Computed values

r²SCAN run on InGa3N4 [#160] finished: cell volume per atom = 12.4 A^3/atom
OFR2 run on Sr2AgAuO4 [#12] finished: cell volume per atom = 15.4 A^3/atom
HSE run on RbNCO [#160] finished: cell volume per atom = 23.5 A^3/atom
r²SCAN run on Na2In2OSe3 [#5] finished: cell volume per atom = 25.7 A^3/atom
DFT-LDA run on B2CS [#122] finished: cell volume per atom = 8.5 A^3/atom
HSE run on BAl4As4Sb [I-4m2] finished: cell volume per atom = 22.1 A^3/atom
BEEF-vdW run on MgSc2Hf [#65] finished: cell volume per atom = 23.3 A^3/atom
PET-OMAD-S (machine-learned potential) run on HfSnO4 [#13] finished: cell volume per atom = 13.8 A^3/atom
BEEF-vdW run on spinel CdAl2O4 finished: cell volume per atom = 10.9 A^3/atom
r²SCAN run on Ag3PS4 [#31] finished: cell volume per atom = 21.5 A^3/atom; vs measured: volume 21.32 Å³/atom (diffraction)
r²SCAN run on Rb2K3AuO2Te [#25] finished: cell volume per atom = 31.4 A^3/atom
r²SCAN run on YGaCO [#166], ε_[1-100] = -3%, uniaxial finished: cell volume per atom = 13.4 A^3/atom
r²SCAN run on Ti4PdHg [P4/mmm] finished: cell volume per atom = 17.0 A^3/atom
rev-vdW-DF2 run on PdNiInSn [#216] finished: cell volume per atom = 17.0 A^3/atom
GGA-PBEsol run on Nb3WB4 [#8] finished: cell volume per atom = 10.9 A^3/atom
r2SCAN+SOC run on LaMgZn2 [#38] finished: cell volume per atom = 23.5 A^3/atom